Calculated properties

HISS run on CV₂ [P3̄m1], +1.2% uniaxial strain along [11-20] (remark: doubtful: the cells may differ in a second way, such as a distortion that only some of them made, so their differences needn't come from the stated change; without LO-TO splitting) finished: highest phonon wavenumber at q = 0 (without LO–TO splitting) = 756 cm⁻¹
r²SCAN run on Y₂AgSi [Fm3̄m] (remark: without LO-TO splitting) finished: highest phonon wavenumber at q = 0 (without LO–TO splitting) = 222 cm⁻¹
MACE-MPA-0 (machine-learned potential) run on ordered MgS₀.₂Se₀.₈ [Immm] (remark: without LO-TO splitting) finished: highest phonon wavenumber at q = 0 (without LO–TO splitting) = 319 cm⁻¹
GGA-PBEsol run on RbLaAu2Br6 [R3] (remark: without LO-TO splitting) finished: highest phonon wavenumber at q = 0 (without LO–TO splitting) = 171 cm⁻¹
DFT-LDA run on MgTiGa₂ [P4/mmm] (remark: without LO-TO splitting) finished: highest phonon wavenumber at q = 0 (without LO–TO splitting) = 331 cm⁻¹
HISS run on BiFeB₂O₆ [R3̄] (remark: not the ground state; without LO-TO splitting) finished: highest phonon wavenumber at q = 0 (without LO–TO splitting) = 1289 cm⁻¹
r²SCAN run on Al3GaSb2Bi2 [Fmm2], -2% uniaxial strain along [010] (remark: without LO-TO splitting) finished: highest phonon wavenumber at q = 0 (without LO–TO splitting) = 325 cm⁻¹
GGA-PBEsol run on Nb2TiNi [P4mm] (remark: without LO-TO splitting) finished: highest phonon wavenumber at q = 0 (without LO–TO splitting) = 256 cm⁻¹
GGA-PBEsol run on CaSiO2S [P4mm] (remark: without LO-TO splitting) finished: highest phonon wavenumber at q = 0 (without LO–TO splitting) = 616 cm⁻¹
PET-OMAD-S (machine-learned potential) run on PbGeSi4 [P3m1] (remark: without LO-TO splitting) finished: highest phonon wavenumber at q = 0 (without LO–TO splitting) = 449 cm⁻¹
HSE run on ScNbSn [P4/nmm] (remark: without LO-TO splitting) finished: highest phonon wavenumber at q = 0 (without LO–TO splitting) = 232 cm⁻¹
r2SCAN+D4 run on Zn₂GaPN₄ [I4̄] (remark: without LO-TO splitting) finished: highest phonon wavenumber at q = 0 (without LO–TO splitting) = 894 cm⁻¹
r²SCAN run on Al3BN2As2 [Cm] (remark: without LO-TO splitting) finished: highest phonon wavenumber at q = 0 (without LO–TO splitting) = 773 cm⁻¹
PET-OMAD-S (machine-learned potential) run on BaBi [C2/m] (remark: without LO-TO splitting) finished: highest phonon wavenumber at q = 0 (without LO–TO splitting) = 110 cm⁻¹
HSE run on MgNiCuZn [F4̄3m] (remark: without LO-TO splitting) finished: highest phonon wavenumber at q = 0 (without LO–TO splitting) = 297 cm⁻¹
SevenNet-0 (machine-learned potential) run on TaAu₃Al₂ [P4/mmm] (remark: without LO-TO splitting) finished: highest phonon wavenumber at q = 0 (without LO–TO splitting) = 206 cm⁻¹
r²SCAN run on Nb₄Cu [Fmmm], on the lattice of Nb4Au (remark: without LO-TO splitting) finished: highest phonon wavenumber at q = 0 (without LO–TO splitting) = 186 cm⁻¹
PET-OMAD-S (machine-learned potential) run on SiS2 [Cc] (remark: without LO-TO splitting) finished: highest phonon wavenumber at q = 0 (without LO–TO splitting) = 560 cm⁻¹; vs measured: SiS2 (bulk chain structure of edge-sharing tetrahedra, Ibam): highest zone-centre phonon = 630 cm⁻¹ (Raman)
GGA-PBEsol run on ordered Cd₀.₂Zn₀.₈S₀.₂Se₀.₈ [I4̄m2] (remark: without LO-TO splitting) finished: highest phonon wavenumber at q = 0 (without LO–TO splitting) = 292 cm⁻¹
r²SCAN run on NbCoNiAl [F-43m], at 3 GPa (remark: without LO-TO splitting) finished: highest phonon wavenumber at q = 0 (without LO–TO splitting) = 318 cm⁻¹
r²SCAN run on Mn8B3C [P422] (remark: without LO-TO splitting) finished: highest phonon wavenumber at q = 0 (without LO–TO splitting) = 634 cm⁻¹
GGA-PBEsol run on ZrSi₃CGe₃ [Amm2] (remark: without LO-TO splitting) finished: highest phonon wavenumber at q = 0 (without LO–TO splitting) = 766 cm⁻¹
PET-OMAD-S (machine-learned potential) run on Ga2Al2P3Sb [C2] (remark: without LO-TO splitting) finished: highest phonon wavenumber at q = 0 (without LO–TO splitting) = 426 cm⁻¹
PET-MAD-S 1.6 (machine-learned potential) run on Zr₃VIn₂C₂ [P3m1] (remark: without LO-TO splitting) finished: highest phonon wavenumber at q = 0 (without LO–TO splitting) = 572 cm⁻¹
GGA-PBEsol run on TiAl3-type Pd3In [I4/mmm], +1% biaxial strain in the (110) plane (remark: without LO-TO splitting) finished: highest phonon wavenumber at q = 0 (without LO–TO splitting) = 202 cm⁻¹
HSE run on C (carbon) [Fd3̄m], +3.38% shear strain between [001] and [110] (remark: without LO-TO splitting) finished: highest phonon wavenumber at q = 0 (without LO–TO splitting) = 1415 cm⁻¹; vs measured: unstrained C (diamond, Fd-3m): highest zone-centre phonon = 1332 cm⁻¹ (single crystal, T2g, Raman)
GGA-PBEsol run on Au₂ZnGeSe₄ [I4̄2m] (remark: without LO-TO splitting) finished: highest phonon wavenumber at q = 0 (without LO–TO splitting) = 244 cm⁻¹
vdW-DF2 run on ordered Mg₀.₂Hg₀.₈Se₀.₈Te₀.₂ [I4̄m2] (remark: without LO-TO splitting) finished: highest phonon wavenumber at q = 0 (without LO–TO splitting) = 246 cm⁻¹
r2SCAN+D3(BJ) run on Br (elemental bromine) [I4/m] (remark: without LO-TO splitting) finished: highest phonon wavenumber at q = 0 (without LO–TO splitting) = 209 cm⁻¹; vs measured: Br (Cmce): highest zone-centre phonon = 301 cm⁻¹ (Raman spectroscopy)
SevenNet-l3i5 (machine-learned potential) run on MoRh3Al2 [P4/mmm] (remark: without LO-TO splitting) finished: highest phonon wavenumber at q = 0 (without LO–TO splitting) = 346 cm⁻¹
r²SCAN run on Si₅Se₇ [C2/m] (remark: doubtful: it relaxed to a cell whose proportions differ from the given one's by over 8%; without LO-TO splitting) finished: highest phonon wavenumber at q = 0 (without LO–TO splitting) = 391 cm⁻¹
r²SCAN run on HfSe₂ (hafnium(IV) selenide) [Pbca] (remark: without LO-TO splitting) finished: highest phonon wavenumber at q = 0 (without LO–TO splitting) = 245 cm⁻¹